| crystal | symmetry | system | functional | remark | result | lab value |
|---|---|---|---|---|---|---|
| La3Ni5P | Imma | - | GGA-PBE | - | lattice constant a 7.351 Å; lattice constant b 12.83 Å; lattice constant c 6.907 Å | - |
| tetragonal NbZrO<sub>4</sub> | P-4m2 | - | DFT-LDA | - | lowest optical phonon at the zone centre (negative if imaginary) 124.0 cm⁻¹ | - |
| monoclinic Zr<sub>3</sub>HfSi<sub>4</sub> | Pm | - | PET-OMAD-S (machine-learned potential) | - | formation energy -1.00 eV per atom | - |
| rhombohedral Au<sub>5</sub>Sb | R32 | - | PET-OMat-S (machine-learned potential) | - | elastic constant C44 21.76 GPa; Poisson's ratio (Hill average) 0.428; longitudinal speed of sound in a polycrystal 2.943 km/s; transverse speed of sound in a polycrystal 1.042 km/s; elastic Debye temperature 131.8 K | - |
| rhombohedral W<sub>4</sub>TaN<sub>5</sub> | R-3m | at 8 GPa | GGA-PBEsol | - | volume 9.9 Å³ per atom | - |
| orthorhombic NbTiZrN<sub>3</sub> | Imm2 | - | CHGNet 0.3.0 (machine-learned potential) | - | volume 10.9 Å³ per atom | - |
| cubic SnC<sub>7</sub> | P-43m | - | MACE-MPA-0 (machine-learned potential) | - | shear modulus (Hill average) 122.2 GPa; Young's modulus (Hill average) 308.2 GPa; elastic constant C11 317.0 GPa; elastic constant C12 163.8 GPa; elastic constant C44 167.2 GPa; Poisson's ratio (Hill average) 0.261 | - |
| ZrSSe | - | two-dimensional (2D) nanosheet | GFN1-xTB (tight binding) | without LO-TO splitting | highest zone-center phonon 271 cm⁻¹ | - |
| trigonal MoCr<sub>4</sub>CAs<sub>4</sub> | P3m1 | - | PET-OMat-S (machine-learned potential) | - | volume 13.2 Å³ per atom | - |
| orthorhombic strontium titanium oxide | Amm2 | - | GW (G₀W₀@PBE) | - | calculated smallest direct gap 4.038 eV | SrTiO3 (cubic perovskite, Pm-3m): smallest direct gap 3.77 eV (single crystal, 300 K, spectroscopic ellipsometry) |
| orthorhombic CuSn<sub>2</sub>CdO<sub>4</sub> | Imm2 | - | MACE-MPA-0 (machine-learned potential) | doubtful: it relaxed to a cell whose proportions differ from the given one's by over 8% | lowest optical phonon at the zone centre (negative if imaginary) 60.24 cm⁻¹ | - |
| matlockite-type SrFCl | P4/nmm | +2.4% biaxial strain in the (001) plane | HSE06@PBE | - | calculated band gap 7.42 eV | - |
| trigonal Si<sub>3</sub>C | P-3m1 | - | PET-MAD-S 1.6 (machine-learned potential) | - | formation energy 0.88 eV per atom | - |
| orthorhombic Pb<sub>2</sub>Cs<sub>2</sub>Br<sub>3</sub>I<sub>3</sub> | Pmmm | at 0.5 GPa | GGA-PBE | - | hole mass (harmonic mean over directions) 0.108 m_e | - |
| cubic SiSn | Pm-3m | - | GFN1-xTB (tight binding) | - | shear modulus (Hill average) 25.63 GPa; Young's modulus (Hill average) 72.94 GPa; energy relative to the R-3m structure -79.32 meV/atom; Poisson's ratio (Hill average) 0.423; longitudinal speed of sound in a polycrystal 5.207 km/s; transverse speed of sound in a polycrystal 1.901 km/s | - |
| trigonal Cd<sub>4</sub>SSe<sub>2</sub>Te | P3m1 | - | PET-OMat-S (machine-learned potential) | - | volume 30.5 Å³ per atom | - |
| fcc copper | - | - | DFT-LDA | doubtful | longitudinal speed of sound in a polycrystal 5.446 km/s; transverse speed of sound in a polycrystal 2.597 km/s; elastic Debye temperature 392.7 K | longitudinal speed of sound 4660 m/s (ultrasonic), transverse speed of sound 2300 m/s (fcc), Debye temperature 315 K (fcc, mean value) |
| monoclinic SnSi<sub>4</sub>Ge<sub>5</sub> | Cm | - | GGA-PBE | - | volume 23.3 Å³ per atom | - |
| Ga3YN4 | Cm | - | PET-OMAD-S (machine-learned potential) | - | volume 12.9 Å³ per atom | - |
| Zn$_{2}$HfSnO$_{6}$ | R3 | - | r²SCAN | - | volume 11.4 Å³ per atom | - |
| cubic AlGaSb<sub>2</sub> | F-43m | - | HSE06@PBE | - | calculated band gap 1.06 eV | - |
| orthorhombic chromium orthoniobate | Cmmm | spin-unpolarized | GGA-PBE | - | volume 10.8 Å³ per atom | - |
| tetragonal SnHfPb<sub>2</sub>O<sub>6</sub> | P4mm | - | r²SCAN | - | hole mass (harmonic mean over directions) 0.901 m_e | - |
| tetragonal strontium magnesium tetrafluoride | P4/nmm | - | PBE0 | - | calculated smallest direct gap 8.893 eV | - |
| trigonal GaIn<sub>5</sub>N<sub>6</sub> | P3m1 | +3% biaxial strain parallel to (0001) | GGA-PBEsol | - | calculated band gap 0.00 eV | - |
| rhombohedral Al<sub>7</sub>PAs<sub>6</sub> | R3m | - | GGA-PBE | - | volume 23.1 Å³ per atom | - |
| trigonal Zn<sub>2</sub>SSe | P3m1 | - | r²SCAN+D3(BJ) | - | calculated smallest direct gap 1.868 eV | - |
| δ-tungsten mononitride | - | - | DFT-LDA | without LO-TO splitting | highest zone-center phonon 495 cm⁻¹ | - |
| rhombohedral HgPbAsBi | R3m | - | DFT-LDA | - | volume 33.3 Å³ per atom | - |
| molybdenum(IV) telluride | - | two-dimensional (2D) nanosheet | HSE | - | ionization energy 5.23 eV | - |
| trigonal Cd<sub>3</sub>Hg<sub>3</sub>SeTe<sub>5</sub> | P3m1 | - | r²SCAN | - | formation energy -0.39 eV per atom | - |
| monoclinic AlInTe<sub>3</sub> | Cm | - | GGA-PBE | - | density of states within about 0.2 eV of the Fermi level 0.278 states/eV per atom | - |